Formula; Space group; Case; observed; Functional; Remark; Result
NbSn3S2Se6; P2/m, no. 10; -; -; TM; -; density of electronic states g(E) within roughly 0.4 eV on either side of the Fermi level 0.254 states/eV per atom
NiPdGe2; P2_1/m, no. 11; -; -; DFT-PBEsol; without LO-TO splitting; ω_max(Γ) 260 cm^-1
Cs2PbF2Br4; I4/mmm, no. 139; -; -; PBEsol+D3; doubtful; directional harmonic mean hole mass ⟨1/m_h*⟩⁻¹ 0.938 m₀
SNF; P-42_1c, no. 114; -; -; G0W0+BSE; -; "E_b^exc of the direct-exciton ground state 1.608 eV; lowest bright exciton energy 4.608 eV; E_onset (α = 10 μm⁻¹) 5.137 eV; power reflection coefficient at 589 nm 8.779 %; optical constant n at 589 nm 1.842"
Sc4ZrN; C2/c, no. 15; -; -; MACE-MPA-0 (machine-learned potential); -; E_f -0.6 eV atom⁻¹
C10H10Br2N2; P-1, no. 2; external pressure of 3 GPa; -; HISS; -; electron effective mass 1.60 m₀
Co4PtNi3; C2/m, no. 12; (100)-plane biaxial strain: -2.25%; -; EAM (force field); -; "strain energy per atom 13.82 meV atom⁻¹; average in-plane normal stress (+ tensile, − compressive) -9.205 GPa"
ordered NbSe0.75S1.25; P3m1, no. 156; -; -; OFR2; -; density of electronic states g(E) within roughly 0.4 eV on either side of the Fermi level 0.552 states/eV per atom
Cu6Fe2SnS8; P-4m2, no. 115; -; -; PBEsol+DMFT; not the ground state; "max. long-lived d moment (PM state) 2.787 Bohr magnetons; largest instantaneous d-electron local moment 2.973 Bohr magnetons"
Au3Cu2; P-3m1, no. 164; under uniaxial strain of +3.6% in the [11-20] direction; -; PBEsol+D3(BJ); -; "density of electronic states g(E) within roughly 0.2 eV on either side of the Fermi level 0.300 states/eV per atom; applied uniaxial stress (σ > 0 for tension) 0.750 GPa"
AgLi2LaBi2; P-3m1, no. 164; -; -; optB86b-vdW; without LO-TO splitting; ω_max(Γ) 330 cm^-1
Co3CuAl4; P4/mmm, no. 123; under uniaxial strain of +2.4% in the [100] direction; -; DFT-PBEsol; -; average volume per atom 12 Å^3/atom
Fe3Sn; P6_3/mmc, no. 194; (10-10)-plane biaxial strain: +1%; unstrained Fe3Sn (P63/mmc): volume = 13.98 Å³/atom (diffraction); DFT-PBEsol; -; average volume per atom 13 Å^3/atom
Sr2LuRuO6; P4/mmm, no. 123; -; Sr2LuRuO6 (P21/c): ordered moment = 2.1 μB (powder, for Ru, neutron diffraction); LAK; not the ground state; "density of electronic states g(E) within roughly 0.2 eV on either side of the Fermi level 0.189 states/eV per atom; maximum spin magnetic moment on a single atom 1.942 Bohr magnetons"
In3B5P6As2; R3m, no. 160; -; -; DFT-PBEsol; -; E_f 0.0 eV atom⁻¹
HfNb6C2N5; Imm2, no. 44; external pressure of 4 GPa; -; DFT-HSE06; -; computed energy band gap 0.0 eV